{"formula": "BaCu2As2", "sg": "I4/mmm", "xc": "r²SCAN", "net magnetic moment μ [μB per atom]": 0.0}
{"formula": "Y2BiPa3O12", "sg": "Cmmm", "xc": "r²SCAN", "ρ_calc [g/cm³]": 8.95, "energy above the lowest-energy combination of other phases [meV atom⁻¹]": 6, "cohesive energy (E_coh) [eV per atom]": 7.16}
{"formula": "brucite magnesium dihydroxide", "xc": "the Bethe-Salpeter equation (on r²SCAN's bands)", "total oscillator strength per unit volume of the lowest-energy bright exciton [per nm³]": 5.47, "exciton singlet–triplet splitting [meV]": 195.7, "oscillator strength of the first bright exciton along its strongest polarization direction [per nm³]": 8.2, "Eb^BSE (lowest singlet exciton) [eV]": 0.906, "energy of the first bright exciton relative to the lowest singlet exciton [meV]": 0.000}
{"formula": "BaCN2", "sg": "P63/mmc", "case": "window: 120 400", "xc": "GGA-PBEsol", "frequency of the most intense Raman mode in the 120–400 cm⁻¹ range [cm^-1]": 206, "differential Raman cross-section per unit volume of the most intense peak between 120 and 400 cm⁻¹ [10⁻⁹ per cm and steradian]": 1066.2, "total Raman efficiency S_tot in the 120–400 cm⁻¹ window without LO lines [10⁻⁹ per cm and steradian]": 1128.7, "integrated intensity of the strongest Raman peak between 120 and 400 cm⁻¹ relative to the whole spectrum [%]": 84, "highest Γ-point phonon frequency without LO–TO splitting [cm^-1]": 2129, "lab value": "BaCN2 (tetragonal, I4/mcm): highest zone-centre phonon = 1960 cm⁻¹ (powder, FT-IR)"}
{"formula": "La2Ge2NH", "sg": "R3m", "xc": "r²SCAN", "net magnetic moment μ [μB per atom]": 0.0}
{"formula": "FeRh3", "sg": "Cmmm", "xc": "r²SCAN", "rms Fermi velocity [10⁵ m/s]": 4.39}
{"formula": "Na5AgTe3", "sg": "Imm2", "xc": "GGA-PBEsol", "calculated minimum direct band gap [eV]": 1.40}
{"formula": "LiGaBr4", "sg": "P21/c", "xc": "r²SCAN+rVV10", "formation energy from the elements [eV per atom]": -1.2}